formula; space group; case; experimental value; functional; result
C₈H₂₂N₂O₂₀; P1̄, #2; at 3 gigapascals; C8H22N2O20 (P-1) at ambient pressure: optical gap = 4.01 eV; HSE06+D3(BJ); theoretical direct band gap 4.762 eV
CuRh₂Ti₂Zn; C2/m, #12; -; -; r2SCAN; ΔEf -0.6 eV atom⁻¹
C₂Mo₃N₂Ti₅; C2, #5; shear strain of +2.25% between the [100] and [010] directions; -; PBEsol; theoretical band gap 0.0 eV
Al₂BaO₆Sc; R3̄, #148; -; -; OFR2; average DOS within approximately ±0.2 eV of the Fermi level 0.916 states/eV per atom
Mo3S4; R-3; +4.5% shear strain between [11-20] and [0001]; unstrained Mo3S4 (Mo6PbS8 type, R-3): band gap = 0 eV (a metal, no gap); r2SCAN; theoretical band gap 0.0 eV
Pt₂Se₁₀Sn₂Ti; C2/m, #12; at 3 gigapascals; -; rev-vdW-DF2; average volume per atom 22 Å^3/atom
Heusler MnPd2Sb; Fm-3m; -; -; PET-OMat-S (machine-learned potential); lowest zone-center optical phonon frequency (negative if imaginary) 88.33 cm⁻¹
Ba2NiGe2O7; P-421m; -; -; PET-OMat-S (machine-learned potential); "elastic tensor component C11 82.15 GPa; elastic tensor component C12 88.99 GPa; elastic tensor component C13 50.11 GPa; elastic tensor component C33 110.6 GPa; elastic tensor component C44 29.56 GPa"